DFT results

the (11-20) ordered In₀.₅Al₀.₅YN₂ surface (P3m1) (thickness t = 5.4 Å) was studied in RPBE (remark: doubtful: it includes the strain energy of another functional's geometry), where its surface energy equals 0.99 J/m2.

Within PBE+D3(BJ), an isolated sheet of MoSTe (Cm) (2L) is found to have a cleavage energy of 0.56 J/m2.

Within r2SCAN+rVV10, MoNbS₃Se (P3m1) is found to have an electronic DOS in a window of about ±0.4 eV centered on the Fermi energy of 0.361 states/eV per atom.

In the lab, the (111) surface of Ni (Fm-3m) shows a work function of 5.35 eV (fcc, single crystal, (111) face, photoemission). Within GGA-PBE, the (111) nickel surface (thickness t = 10.2 Å) is found to have a work function of 5.03 eV.

Within GGA-PBEsol, the (10-10) PdCo surface (R-3m) (thickness t = 6.1 Å) is found to have an electronic DOS in a window of about ±0.2 eV centered on the Fermi energy of 1.204 states/eV per atom, an electron spin polarization in an energy window around E_F of -75.65 % and a largest atomic spin magnetic moment of 2.010 μ_B.

Within rSCAN, a sheet of Ge2PBr (Pmn21) (1 layer) is found to have a computed band gap of 1.43 eV.

A sheet of 1T-CrTe2 (P-3m1) (1 layer) was studied in rVV10, where its net magnetization equals 0.81 Bohr magnetons per atom.

An isolated sheet of Sn₂NbS₄Se₂ (Cm) (1-layer) was studied in PBE+D3(BJ), where its average nearest-neighbor distance ⟨d_NN⟩ equals 2.530 Å, its distance between the outermost atomic planes equals 3.253 Å, its lattice constant a equals 3.615 Å and its b lattice parameter equals 19.54 Å.

A neutral Se vacancy defect (next to 1 Ga and 3 In) in Ga₂InScSe₆ (P-3m1) (40-atom simulation cell, with respect to the elemental phases) was studied in GGA-PBE, where its energy of formation equals 0.82 eV.

An isolated sheet of ordered Sn₀.₅Ge₀.₅Se (Pmc2₁) (1-layer) was studied in HSE06@PBE (remark: doubtful), where its EA equals 3.52 eV.

Within GGA-PBEsol, a neutral In antisite on the As site (site 1 of 2) in Al₃InNAs₃ (Cm) (supercell size: 32 atoms) is found to have a mean radial displacement of the defect's first coordination shell (positive outward) of 0.111 Å and a largest displacement magnitude among host-lattice atoms of 0.204 Å.

the (11-20) Y₂MgC₂ surface (P-6m2) (thickness t = 3.7 Å) was studied in DFT-LDA, where its computed band gap equals 0.00 eV.

In the lab, In2O3 (cubic, Ia-3) shows a band gap of 2.8 eV. Rh2O3(II)-type indium oxide was studied in vdW-DF-C09, where its computed band gap equals 0.92 eV.

Within GGA-PBE, a (100) surface slab of zirconia (approx. thickness 8 Å, Se instead of the outermost O) (remark: doubtful: the cells may differ in a second way, such as a distortion that only some of them made, so their differences needn't come from the stated change) is found to have an EA of 4.62 eV.

Bi₄TeSe₂ (C2/m) was studied in PET-OMAD-S+D3(BJ) (machine-learned potential) (remark: doubtful), where its E_mix (ref. Bi₄Te₃ and Bi₄Se₃, both R-3m) equals 12.98 meV atom⁻¹.

Within GGA-PBEsol, the (110) PdYGe surface (F-43m) (thickness t = 11.4 Å) is found to have a work function of 3.51 eV.

In experiments on Fe (Im-3m), the ordered moment is 2.2 μB (for Fe, neutron scattering). bcc iron was studied in PW91, where its electronic DOS in a window of about ±0.4 eV centered on the Fermi energy equals 0.927 states/eV per atom, its electron spin polarization in an energy window around E_F equals 35.11 % and its largest atomic spin magnetic moment equals 2.112 μ_B.

ordered NaTa₀.₅Nb₀.₅O₃ (R3) was studied in SevenNet-l3i5 (machine-learned potential), where its polycrystalline shear modulus in the Voigt-Reuss-Hill approximation equals 51.73 GPa, its VRH-averaged elastic modulus E equals 134.0 GPa, its second-order elastic constant C11 equals 198.2 GPa, its second-order elastic constant C12 equals 71.26 GPa, its second-order elastic constant C13 equals 66.16 GPa and its second-order elastic constant C33 equals 179.4 GPa.

the (010) ordered In₀.₄Ga₀.₄Al₀.₂P surface (Cm) (thickness t = 5.9 Å) was studied in PET-OMAD-S (machine-learned potential), where its surface energy equals 0.84 J/m2.

Within DFT-LDA, the (11-20) surface of InGaPSb (P3m1) (6.3 Å film) is found to have an E_vac − E_VBM of 4.99 eV.

A (101) surface slab of ZnPd (thickness t ≈ 9 Å) was studied in RPBE, where its work function equals 4.50 eV.

AuAgK₄Sb₂ (C2/m) was studied in PET-OMat-S+D3(BJ) (machine-learned potential), where its mean atomic volume equals 32.5 Å³ per atom.

In the lab, MgZnO2 (alloy, P63mc) shows a band gap of 4.5 eV (film). Within HSE06@PBE, the (11-20) surface of MgZnO2 (P3m1) (4.9 Å film) is found to have a computed smallest valence-to-conduction band gap at the same k-point of 3.732 eV.

Measurements on NbSe2 (P63/mmc) find a work function of 5.9 eV. An isolated sheet of 4Ha-niobium diselenide (1-layer) was studied in DFT-LDA, where its work function equals 5.86 eV.

Within PET-OMat-S (machine-learned potential), ordered Sc₀.₄In₀.₂Al₀.₄N (R3m) is found to have a formation enthalpy of -1.14 eV per atom.

In experiments on ZrC (Fm-3m), the shear modulus is 166 GPa (isotropic average), the Young's modulus is 410 GPa (cubic), the C11 is 470 GPa (roughly, at room temperature, from phonon dispersion curves), the C12 is 98.7 GPa (cubic, single crystal, 298 K) and the C44 is 159.3 GPa (cubic, single crystal, 298 K). rock-salt ZrC (Fm-3m) was studied in PET-OMAD-S (machine-learned potential), where its polycrystalline shear modulus in the Voigt-Reuss-Hill approximation equals 141.1 GPa, its VRH-averaged elastic modulus E equals 351.3 GPa, its second-order elastic constant C11 equals 493.0 GPa, its second-order elastic constant C12 equals 97.92 GPa and its second-order elastic constant C44 equals 112.3 GPa.

ordered Sn₀.₅Si₀.₅O₂ (Cmmm) was studied in HSE, where its computed band gap equals 4.02 eV.

Within GGA-PBEsol, Mg2LaTaO6 (R-3) is found to have a lattice constant a of 5.567 Å and a c-axis length of 14.28 Å.

Within PBE+D3(BJ), Al substituting for Sn (next to 5 S and 1 Se) in SnSSe (P1) (1 in 8) is found to have a lattice constant a of 3.739 Å, a b lattice parameter of 6.496 Å, a c-axis length of 11.87 Å, an average nearest-neighbor distance at the 6-coordinate dopant site of 2.501 Å and an atomic volume change ΔΩ/Ω_0 of -4.444 %.

PtMg₂Li (Fm-3m) was studied in WC, where its electronic DOS in a window of about ±0.2 eV centered on the Fermi energy equals 0.366 states/eV per atom and its mean Fermi velocity ⟨v_F⟩ equals 8.123 10⁵ m/s.

Within PET-OMat-S (machine-learned potential), ordered W₀.₅Mo₀.₅N (P3m1) is found to have a mean atomic volume of 11.9 Å³ per atom.

Within HSE06@PBE, a neutral Sb antisite on the Bi site (site 3 of 3) in a sheet of Bi₃SbTe₆ (supercell size: 20 atoms) is found to have an E_vac − E_VBM of 5.47 eV.